- Ti2ZrMoSi4 (space group Pm), -1% uniaxial strain along [001]: DFT-PBE lattice constant a 5.067 angstrom, b-axis length 3.722 angstrom, c 6.509 angstrom, ρ 5.348 g/cm3, ⟨d_NN⟩ 2.507 angstrom, shortest Zr–neighbor distance in the first coordination shell 2.618 angstrom
- ordered In₀.₅Ga₀.₅S₀.₁₂₅Se₀.₈₇₅ (space group #156), +0.75% equibiaxial strain in (0001): PBE+D3(BJ) volume 26.7 Å³/atom
- SnPb2S3 (space group Immm): DFT-PBEsol volume 25.0 Å³/atom
- Pt₃NiGeSi₃ (space group #6), applied [001]–[010] shear of +2.25%: DFT-PBE density of states within about 0.2 eV of the Fermi energy 0.281 states/eV per atom
- SnS (tin monosulfide) (space group #186): LDA (VWN) density of states within about 0.2 eV of the Fermi energy 0.085 states/eV per atom
- ordered Cd₀.₅Zn₀.₅SnO₂ (space group #44), pressure: 3 GPa: r2SCAN+D3(BJ) (remark: doubtful) orientationally averaged effective hole mass (harmonic average) 0.451 m_0
- Ni3Au3Sn2 (space group R-3m): r2SCAN+rVV10 density of states within about 0.2 eV of the Fermi energy 0.425 states/eV per atom
- ordered Cs₀.₅Rb₀.₅Br (space group #166): PBE+D3 calculated lowest direct bandgap 4.100 eV
- Fe₂CoNi (space group #38): DFT-r2SCAN (remark: doubtful: it relaxed to a cell whose proportions differ from the given one's by over 8%) volume 11.4 Å³/atom
- NaSb (space group #123): SevenNet-l3i5 (machine-learned potential) (remark: without LO-TO splitting) maximum zone-center phonon frequency (no LO-TO splitting) 142 cm^-1
- Sn₂SeCTe₅ (space group #156): rev-vdW-DF2 (remark: doubtful: the result may have an error that comes from the set-up or the analysis) mean first-shell distance at the Sn site 3.120 angstrom
- NaLaCrO₄ (space group #129): PBE+U total magnetic moment per atom 0.29 μ_B/atom
- delta-Ni₅Ga₃, uniaxial strain ε = +2% along [001]: DFT-r2SCAN volume 11.6 Å³/atom; vs measured: unstrained Ni5Ga3 (Cmmm): volume = 11.92 Å³/atom (diffraction)
- rock salt lanthanum phosphide, +1.5% equibiaxial strain in (001): PBE+D3(BJ) volume 27.7 Å³/atom; vs measured: unstrained LaP (Fm-3m): volume = 27.34 Å³/atom (diffraction)
- Co₂NiSi₆ (space group #164), applied [1-100]–[11-20] shear of +1.8%: optB88-vdW density of states within about 0.2 eV of the Fermi energy 0.250 states/eV per atom, energy relative to the unstrained structure 0.956 meV atom⁻¹, shear stress σ_s 1.326 GPa
- ordered Ba₀.₅Sr₀.₅TiO₃ (space group #8), +3% equibiaxial strain in (001): DFT-PBE lattice constant a 5.850 angstrom, b-axis length 5.829 angstrom, c 7.800 angstrom, ρ 5.203 g/cm3, ⟨d_NN⟩ 2.044 angstrom, shortest Sr–neighbor distance in the first coordination shell 2.619 angstrom